DFT results

Task: estimate the PET-OMat-S (machine-learned potential) result for SnCoSc in Fmmm, No. 69.
Answer: volume 18.0 Å³ per atom

Q: What does DFT-PBEsol give for SnZrPb2O6 in Pmm2, No. 25?
A: The volume is 14.1 Å³ per atom.

Q: What does DFT-PBE give for rutile (TiO2)?
A: The volume is 10.7 Å³ per atom.
In the lab, it shows a volume of 10.39 Å³/atom (300 K, diffraction).

Task: estimate the DFT-PBE result for CuAgCl2 in P3m1, No. 156.
Answer: volume 23.2 Å³ per atom

Task: estimate the PET-OMat-S+D3(BJ) (machine-learned potential) result for anatase-type ZrO2 in I4_1/amd, No. 141.
Answer: volume 14.4 Å³ per atom
Measurements on ZrO2 (P21/c) find a volume of 11.74 Å³/atom (diffraction).

Q: What does DFT-r2SCAN give for Hf4SnSrBa2O12 in I4/mmm, No. 139?
A: The volume is 14.1 Å³ per atom.

Task: estimate the DFT-PBEsol result for In2NP in P3m1.
Answer: volume 20.1 Å³ per atom

Task: estimate the DFT-PBE result for chalcopyrite GaCuSe2.
Answer: volume 22.8 Å³ per atom
In experiments on it, the volume is 21.76 Å³/atom (293 K, diffraction).

Q: What does TPSS give for ScGa2AlO6 in R3?
A: The volume is 10.0 Å³ per atom.

Task: estimate the TPSS result for PbSiGe2 in P-4m2, No. 115.
Answer: volume 26.8 Å³ per atom

Task: estimate the DFT-PBE result for Sr2RuFeO6 in Fm-3m (remark: not the ground state).
Answer: volume 12.3 Å³ per atom

Q: What does DFT-PBE give for rock-salt PbSe in Fm-3m, No. 225?
A: The volume is 30.0 Å³ per atom.
As measured, it has a volume of 28.67 Å³/atom (298 K, diffraction).